Calculated properties

CuNi2W (space group P4/mmm) was studied in DFT (LDA), where its ΔHf equals -0.02 eV atom⁻¹.
Cu5Ge (space group R32) (under biaxial strain of +2.4% in the (0001) plane, other dimensions fixed) was studied in DFT-PBEsol, where its density of states within about 0.2 eV of the Fermi energy equals 0.300 states/eV per atom, its elastic strain energy equals 14.21 meV per atom and its mean in-plane normal stress in the tension-positive convention equals 7.418 GPa.
IrBaGe (space group P4/nmm) ((001) in-plane biaxial strain of +3%) was studied in HLE17, where its density of states within about 0.2 eV of the Fermi energy equals 0.631 states/eV per atom.
HgZn3Ca4As4 (space group P1) was studied in MACE-MPA-0 (machine-learned potential), where its average volume per atom equals 24.1 Å³ per atom.
Within DFT-PBEsol, Hg4MgSe3Te2 (space group R3m) is found to have an average volume per atom of 30.6 Å³ per atom.
Measurements on unstrained SrO (Fm-3m) find a highest zone-centre phonon of 224 cm⁻¹. NaCl-type SrO ([001], [110] shear strain component = +1.2%) was studied in WC (remark: without LO-TO splitting), where its ω_max(Γ) equals 221 cm-1.
LaLi2AgP2 (space group P-3m1) was studied in DFT-PBEsol, where its average volume per atom equals 17.4 Å³ per atom.
Within DFT-PBEsol, Ba2MgCd3Sb4 (space group C222) is found to have a bulk modulus B0 of 40 GPa.
GaCdRhIr (space group F-43m) was studied in hybrid DFT (HSE06), where its average volume per atom equals 14.9 Å³ per atom.
Within MACE-MPA-0 (machine-learned potential), Ga2MgSr (space group Fm-3m) is found to have a lowest zone-centre optic mode frequency (negative when imaginary) of 74.17 cm-1.
ZnVSc2 (space group P4/mmm) (keeping the Sc2NbZn lattice) was studied in MS1 (remark: doubtful), where its mean magnitude of the group velocity on the Fermi surface equals 2.555 10⁵ m/s.
PtSnGe (space group F-43m) was studied in DFT-PBEsol, where its average volume per atom equals 20.3 Å³ per atom.
CoSi (space group Pnma) (-1.2% biaxial strain in the (001) plane) was studied in hybrid DFT (HSE06), where its average volume per atom equals 11.0 Å³ per atom.
MgSeF (space group C2/m) was studied in DFT-PBEsol, where its ΔHf equals -2.01 eV atom⁻¹.
Within DFT-PBEsol, CaRuPb2O6 (space group R-3) is found to have a net magnetic moment μ of 0.14 μB per atom.
Within DD-r²SCANH, Rb4ClBr3 (space group Pm-3m) is found to have a calculated direct band gap of 7.724 eV.